Calculated properties

1. V3CP in Cmcm, +0.5% (001) biaxial strain: r2SCAN volume per atom 11.3 Å^3/atom
2. InCa8N4 in R-3m: PBEsol heat of formation -0.74 eV per atom
3. zircon-type VScO4 in I41/amd: WC calculated lowest direct bandgap 2.655 eV [experimental value: optical gap = 3.49 eV (77 K, lowest band of the luminescence excitation spectrum)]
4. CSe2 in P42/mnm, external pressure of 1.5 GPa: rev-vdW-DF2 (remark: doubtful) mh* (harmonic average over directions) 0.622 m₀